DFT results

Crystal; Space group; System; Method; Remark; Result; observed
(110) TiNb2Mo surface; Fm-3m; 6.8-Å-thick slab; r2SCAN+SOC; doubtful: it includes the strain energy of another functional's geometry; surface energy 2.29 J m⁻²; -
LaZnGa3; P21/m; (001) surface, 5.7 Å film; HISS; doubtful; workfunction 3.69 eV; -
(11-20) YAlCO surface; R-3m; 3.4-Å-thick slab; N12; -; theoretical smallest valence-to-conduction band gap at the same k-point 1.409 eV; -
(010) Sr2GeNAs surface; P21/m; 5.9-Å-thick slab; PBEsol; -; ionization potential 3.14 eV; -
W2Mo5C7; P-6m2; -; r2SCAN; -; "lattice parameter along the a axis 2.911 Å; unit cell dimension c 19.77 Å"; -
InP; -; (100)-oriented film, ~14 Å thick; PBEsol; -; "lattice parameter along the a axis 4.163 Å; b lattice parameter 7.174 Å; mean NN distance 2.509 Å; thickness between the outermost atoms 12.15 Å"; -
Cd2ZrScBi2; P-4m2; -; MACE-MPA-0 (machine-learned potential); -; mixing enthalpy with respect to P4/nmm CdScBi and P4/nmm CdZrBi 7.459 meV atom⁻¹; -
MgNiP; P4/nmm; -; SG4; -; electronic density of states near the Fermi level (within about 0.4 eV) 0.525 states/eV per atom; -
Ca5Cu2Cd; Fmmm; La substituting for Ca (9-fold site), 1 in 20; HSE12s; -; electronic density of states near the Fermi level (within about 0.4 eV) 0.612 states/eV per atom; -
(11-20) LiLuSTe surface; P3m1; 8.2-Å-thick slab; PET-OMAD-S+D3(BJ) (machine-learned potential); -; surface energy 0.76 J m⁻²; -
SnSe2; -; Cl substituting for Se in a sheet, 1 in 24; r2SCAN; -; "lattice parameter along the a axis 3.841 Å; thickness between the outermost atoms 3.220 Å; mean dopant–neighbour distance over the 3 closest atoms 2.820 Å; change in the in-plane area per atom 0.302 %"; -
Ba3ScFe2O9; P-3m1; neutral scandium on the barium site (site 2 of 2), simulation box of 30 atoms; HSE06; -; "electronic density of states near the Fermi level (within about 0.4 eV) 0.075 states/eV per atom; spin polarization around the Fermi energy 92.83 %; net spin magnetic moment per cell 15 μB; maximum local spin moment 4.061 μB"; -
Zr2N2O; C2/m; -; HSE12s; -; theoretical E_gap 3.07 eV; -
Pd5Al3; P63/mcm; neutral Xe interstitial, 32-atom cell; PBEsol; -; electronic density of states near the Fermi level (within about 0.4 eV) 0.295 states/eV per atom; -
ZrV4Ru5; P4/mmm; neutral Zr-on-Ru antisite (14-fold site), 40-atom cell; HSE06; -; electronic density of states near the Fermi level (within about 0.4 eV) 0.672 states/eV per atom; -
PbBi2Te3Se; Pm; -; MACE-MPA-0 (machine-learned potential); doubtful: it includes the strain energy of another functional's geometry; enthalpy of formation -0.35 eV/atom; -
(010) Nb4Ni surface; Fmmm; 6.4-Å-thick slab; PBEsol; -; electronic density of states near the Fermi level (within about 0.2 eV) 1.174 states/eV per atom; -
AlB2-type MgB2; P6/mmm; copper replacing magnesium, 4.17% Cu doping; PBEsol; doubtful: the k-mesh, or the interpolation on it, may be too coarse; electronic density of states near the Fermi level (within about 0.4 eV) 0.221 states/eV per atom; -
(010) SrCa2Te3 surface; Immm; 9.6-Å-thick slab; r2SCAN+D3(BJ)-ATM; -; ionization potential 4.78 eV; -
Y2Pd9Te; P4/mmm; Pt substituting for Pd (site 2 of 4), 1 in 36; r2SCAN; -; electronic density of states near the Fermi level (within about 0.4 eV) 0.502 states/eV per atom; -
Mn2Fe4CoNi4Pd; Pmm2; -; HSE06; -; theoretical E_gap 0.00 eV; -
CaMgGe; Pnma; -; HSE06; -; "lattice parameter along the a axis 7.515 Å; b lattice parameter 4.452 Å; unit cell dimension c 8.360 Å; calculated density 3.254 g cm⁻³; mean NN distance 2.874 Å; minimum distance between any two atoms 2.759 Å"; b = 4.42, c = 8.34 Å (on the paper's own axes)
MnPdNiAu; I-4m2; -; r2SCAN+rVV10; doubtful; "electronic density of states near the Fermi level (within about 0.4 eV) 0.729 states/eV per atom; maximum local spin moment 4.157 μB"; -
ZnCdSn6Te8; I4/mmm; -; PET-MAD-S 1.6 (machine-learned potential); -; B_0 40 GPa; -